First-principles data

1. VW [Pm-3m]: GGA-PBEsol density of states N(E) averaged over approximately EF ± 0.2 eV 0.793 states/eV per atom, mean carrier speed at the Fermi energy 5.930 10⁵ m/s, polycrystalline shear modulus in the Voigt-Reuss-Hill approximation 72.12 GPa, isotropic Young's modulus in the Voigt–Reuss–Hill (VRH) scheme 198.4 GPa, energy relative to the Cmmm phase -13.70 meV atom⁻¹, Poisson's ratio (Hill) 0.376
2. Ag2SnSTe2 [P3m1, #156], on the lattice of In2SnSTe2: r²SCAN-L (remark: doubtful: it relaxed to a cell whose proportions differ from the given one's by over 8%) density of states N(E) averaged over approximately EF ± 0.2 eV 0.632 states/eV per atom
3. SrTaO2 [C2/m, #12], on the lattice of CaTaO2: r²SCAN+rVV10 density of states N(E) averaged over approximately EF ± 0.2 eV 0.354 states/eV per atom
4. LaCuO3 [R-3c], +0.5% biaxial strain in the (0001) plane: vdW-DF-cx density of states N(E) averaged over approximately EF ± 0.2 eV 0.283 states/eV per atom, strain energy Es 0.526 meV atom⁻¹, average in-plane stress (σxx + σyy)/2 (tensile > 0) 1.328 GPa
5. Nb6FePd [Pm-3, #200]: LDA density of states N(E) averaged over approximately EF ± 0.2 eV 0.846 states/eV per atom
6. Ir3Ga [Fm-3m, #225]: LDA density of states N(E) averaged over approximately EF ± 0.2 eV 1.950 states/eV per atom, mean carrier speed at the Fermi energy 1.864 10⁵ m/s, largest local magnetic moment (spin contribution) 0.000 μ_B
7. Sr2CaGa2As4 [C2/m, #12], on the lattice of Sr2CaIn2As4: vdW-DF density of states N(E) averaged over approximately EF ± 0.2 eV 0.074 states/eV per atom
8. Rh5AgP [P4/mmm, #123]: revTPSS density of states N(E) averaged over approximately EF ± 0.2 eV 1.016 states/eV per atom
9. TiIrCu4 [F-43m, #216], -1.2% biaxial strain in the (001) plane: r²SCAN density of states N(E) averaged over approximately EF ± 0.2 eV 0.758 states/eV per atom, average in-plane stress (σxx + σyy)/2 (tensile > 0) -4.318 GPa
10. URh2Si2 [P4/nmm, #129]: LDA density of states N(E) averaged over approximately EF ± 0.2 eV 1.675 states/eV per atom, spin polarisation near the Fermi level 68.19 %, largest local magnetic moment (spin contribution) 0.973 μ_B; vs lab value: URh2Si2 (I4/mmm): ordered moment 1.96 μB (for U, at 4.2 K, by neutron diffraction, on a polycrystal)
11. rock-salt indium monotelluride, +2.4% uniaxial strain along [111]: HSE06 density of states N(E) averaged over approximately EF ± 0.2 eV 0.441 states/eV per atom, mean carrier speed at the Fermi energy 10.35 10⁵ m/s
12. YNiLi [Pmma, #51], on the lattice of YNiCu: TM (remark: doubtful: the cell isn't fully relaxed) density of states N(E) averaged over approximately EF ± 0.2 eV 0.702 states/eV per atom